First-principles data

Task: estimate the DFT-r2SCAN result for L10 NiFe (P4/mmm) (-1.5% uniaxial strain along [100]).
Answer: lattice parameter c 3.555 Å, ρ 8.575 g/cm^3, avg. NN distance r_NN 2.479 Å, distance from iron to the closest atom in its first coordination shell 2.479 Å and largest Fe–ligand distance in the first coordination shell 2.517 Å
As measured, unstrained NiFe (tetrataenite, P4/mmm) has a = 2.533, c = 3.582 Å (X-ray diffraction) and a density of 8.28 g/cm³.

Task: estimate the r2SCAN+D3(BJ) result for Bi3 O2 S3 (I4/mmm) (uniaxial [100] strain of -1.5%).
Answer: lattice parameter c 42.55 Å, ρ 7.678 g/cm^3, avg. NN distance r_NN 2.393 Å, distance from oxygen to the closest atom in its first coordination shell 2.319 Å, largest O–ligand distance in the first coordination shell 2.345 Å and mean ε_trans 0.521 %
In experiments on unstrained Bi3 O2 S3 (I4/mmm), a = 3.967, c = 41.285 Å (diffraction).

Task: estimate the DFT-r2SCAN result for Pt4 Ti3 (I4/mmm) (uniaxial [100] strain of -0.8%).
Answer: lattice parameter c 19.94 Å, ρ 13.79 g/cm^3, avg. NN distance r_NN 2.633 Å, distance from titanium to the closest atom in its first coordination shell 2.577 Å, largest Ti–ligand distance in the first coordination shell 3.364 Å and mean ε_trans 0.337 %

Q: What does DFT-HSE06 give for Rb1 S2 Y1 (P6₃/mmc) (+0.75% equibiaxial strain in (10-10))?
A: The lattice parameter c is 15.43 Å, the ρ is 3.585 g/cm^3, the avg. NN distance r_NN is 2.909 Å, the distance from sulfur to the closest atom in its first coordination shell is 2.764 Å, the largest S–ligand distance in the first coordination shell is 2.776 Å and the strain component in the direction normal to (10-10) is -0.425 %.

Q: What does DFT-r2SCAN give for tetragonal rutile stannic oxide (+0.75% equibiaxial strain in (100))?
A: The lattice parameter c is 3.232 Å, the ρ is 6.832 g/cm^3, the avg. NN distance r_NN is 2.062 Å, the distance from oxygen to the closest atom in its first coordination shell is 2.062 Å, the largest O–ligand distance in the first coordination shell is 2.077 Å and the strain component in the direction normal to (100) is -0.953 %.
When unstrained SnO2 (cassiterite, P42/mnm) is measured, the density is 6.95 g/cm³ (single crystal). When unstrained SnO2 (rutile, P42/mnm) is measured, a = 4.737, c = 3.186 Å (low temperature).

Q: What does r2SCAN+rVV10 give for Te4 V1 W1 (P-6m2) (remark: doubtful: two programs disagree under rVV10)?
A: The lattice parameter c is 14.08 Å.

Q: What does DFT-r2SCAN give for Rb3SbF6 (R3) (remark: doubtful: two programs disagree under PBEsol)?
A: The lattice parameter c is 15.27 Å.

Task: estimate the DFT-PBEsol result for Rh1 Ru3 Sn8 (P422) (-1% equibiaxial strain in (100)).
Answer: lattice parameter c 5.636 Å, ρ 9.866 g/cm^3, avg. NN distance r_NN 2.761 Å, distance from tin to the closest atom in its first coordination shell 2.753 Å, largest Sn–ligand distance in the first coordination shell 3.525 Å and strain component in the direction normal to (100) 0.720 %

Q: What does r2SCAN+D3(BJ) give for rhombohedral Bi2Se3 (R-3m) (+1.2% uniaxial strain along [11-20])?
A: The lattice parameter c is 29.13 Å, the ρ is 7.470 g/cm^3, the avg. NN distance r_NN is 2.894 Å, the distance from bismuth to the closest atom in its first coordination shell is 2.848 Å, the largest Bi–ligand distance in the first coordination shell is 3.079 Å and the mean ε_trans is -0.401 %.
In the lab, unstrained Bi2Se3 (Sb2Te3 type, R-3m) shows a = 4.14, c = 28.6 Å. In the lab, unstrained Bi2Se3 (tetradymite, R-3m) shows a density of 7.51 g/cm³.

Q: What does DFT-r2SCAN give for Co1 Ge1 Ti1 (P-62m) (uniaxial [11-20] strain of -3.6%)?
A: The lattice parameter c is 3.754 Å, the ρ is 7.446 g/cm^3, the avg. NN distance r_NN is 2.426 Å, the distance from cobalt to the closest atom in its first coordination shell is 2.332 Å, the largest Co–ligand distance in the first coordination shell is 3.003 Å and the mean ε_trans is 1.138 %.
As measured, unstrained Co1 Ge1 Ti1 (Fe2P type, P-62m) has a = 6.222, c = 3.728 Å.

Task: estimate the DFT-r2SCAN result for anatase (titania) (uniaxial [100] strain of +1.5%).
Answer: lattice parameter c 9.506 Å, ρ 3.863 g/cm^3, avg. NN distance r_NN 1.937 Å, distance from titanium to the closest atom in its first coordination shell 1.928 Å, largest Ti–ligand distance in the first coordination shell 1.999 Å and mean ε_trans -0.548 %
In the lab, unstrained TiO2 (anatase, I41/amd) shows a = 3.785, c = 9.513 Å (powder, diffraction database) and a density of 3.9 g/cm³ (theoretical density).

Q: What does r2SCAN+D3(BJ) give for N (Immm) (at 1.5 GPa) (remark: doubtful: two programs disagree under rev-vdW-DF2)?
A: The lattice parameter c is 4.521 Å.